First-principles data

Calculations on rhombohedral CmSI in #166 with hybrid DFT (HSE06) yield a computed band gap of 3.38 eV.

With DFT (r2SCAN), we obtain for tetragonal Cr7N in #129 a computed band gap of 0.00 eV.

With hybrid DFT (HSE06), we obtain for triclinic ordered CuIn0.5Al0.5SeS in #1 a computed band gap of 1.73 eV.

With r2SCAN+rVV10, we obtain for trigonal Al3YS6 in #162 a computed band gap of 2.00 eV.

With r2SCAN+rVV10, we obtain for orthorhombic trinickel diarsenide in #44 a computed band gap of 0.00 eV.

In experiments on HfCuRbS3 (Cmcm), the band gap is 1.7 eV (powder, diffuse reflectance). Calculations on orthorhombic HfCuRbS3 in #63 with hybrid DFT (HSE06) yield a computed band gap of 1.66 eV.

With DFT (r2SCAN), we obtain for orthorhombic NbLiRb2O4 in #36 a computed band gap of 4.59 eV.

Calculations on BaNi2O3 in I41/amd with r2SCAN+U yield a computed band gap of 1.51 eV.

Calculations on monoclinic FeCuLi2O4 in #13 with r2SCAN+U yield a computed band gap of 0.76 eV.

With hybrid DFT (HSE06), we obtain for trigonal MoSnPbO6 in #143 a computed band gap of 2.38 eV.

Calculations on monoclinic Al9Fe21O40 in #5 with r2SCAN+U yield a computed band gap of 0.63 eV.

Calculations on rhombohedral SnK2Si3O9 in #146 with an optimally tuned hybrid with spin-orbit coupling yield a computed band gap of 7.94 eV.

Calculations on L12 Fe3Pt in Pm-3m with DFT (r2SCAN) yield a computed band gap of 0.00 eV.

With r2SCAN+U+rVV10, we obtain for orthorhombic NbSnCoO6 in #18 a computed band gap of 2.21 eV.

Calculations on Cs2MnH9 in P63/mmc with hybrid DFT (HSE06) yield a computed band gap of 4.75 eV.

Calculations on monoclinic RuY2NaO6 in #14 with hybrid DFT (HSE06) yield a computed band gap of 2.81 eV.

With hybrid DFT (HSE06), we obtain for ZrSe2S in P21/m a computed band gap of 1.28 eV.

With DFT (r2SCAN), we obtain for rhombohedral WZrBaN4 in #148 a computed band gap of 2.24 eV.

Calculations on orthorhombic WThN3 in #62 with DFT (r2SCAN) yield a computed band gap of 0.00 eV.

Calculations on Na2SrSnSe4 in I-42m with hybrid DFT (HSE06) yield a computed band gap of 2.76 eV.

With hybrid DFT (HSE06), we obtain for SiB2O5 in P212121 a computed band gap of 8.35 eV.

Calculations on rhombohedral SnHfSe3 in #160 with hybrid DFT (HSE06) yield a computed band gap of 0.13 eV.

With DFT (r2SCAN), we obtain for Ca3Zn2O5 in Pmn21 a computed band gap of 1.93 eV.

With DFT (r2SCAN), we obtain for InTi2N3 in P-3m1 a computed band gap of 0.00 eV.

Calculations on Mn2Er2O7 pyrochlore with r2SCAN+U (remark: 4f levels left out) yield a computed band gap of 1.74 eV.

Calculations on MgZn3Se4 in P-43m with hybrid DFT (HSE06) yield a computed band gap of 2.64 eV.

With DFT (r2SCAN), we obtain for orthorhombic AlHfMg in #59 a computed band gap of 0.00 eV.

With DFT (r2SCAN), we obtain for monoclinic AlZnN in #9 a computed band gap of 0.00 eV.

When BiGdO3 (fluorite-type cubic, Fm-3m) is measured, the band gap is 2.25 eV (powder, UV-Vis diffuse reflectance). Calculations on monoclinic BiGdO3 in #11 with hybrid DFT (HSE06) yield a computed band gap of 3.75 eV.

With r2SCAN+rVV10, we obtain for YCF7 in P21/c a computed band gap of 8.11 eV.

Calculations on tetragonal AlMg2NaS4 in #82 with hybrid DFT (HSE06) yield a computed band gap of 4.18 eV.

Calculations on monoclinic Mo2Fe2NiMgO8 in #12 with r2SCAN+U yield a computed band gap of 1.48 eV.